DFT results

trigonal Hg3Be3SeTe5 (P3m1), ε_[0001] = +1%, uniaxial / r²SCAN / atomic volume 27.9 Å³ per atom
CsLiSe (Cmcm) / HSE / calculated band gap 2.79 eV
trigonal Nb4Sr2Ba3O15 (P3m1) / MS2 (remark: doubtful: it includes the strain energy of another functional's geometry) / E_form -3.00 eV/atom
NaAs3O4I2 (Amm2), at 8 GPa / r²SCAN / mh* (harmonic average over directions) 0.520 m_0
tetragonal Ga2Fe5Cr (I4/mmm) / PET-OMat-S (machine-learned potential) / bulk modulus B 149 GPa
orthorhombic Co7Ru (Pmmm) / SevenNet-0 (machine-learned potential) / frequency of the lowest Γ-point optical mode (negative values denote imaginary frequencies) 75.82 1/cm
trigonal ordered In0.5Ga0.5N (P-3m1) / M05 / calculated minimum direct band gap 2.395 eV / median optical transition energy 7.664 eV; vs observed: In0.5Ga0.5N (alloy, wurtzite, P63mc): band gap = 1.75 eV (film, 295 K, optical absorption)
Al2NP (R3m), at 8 GPa / r²SCAN / ΔV/V0 -5.684 %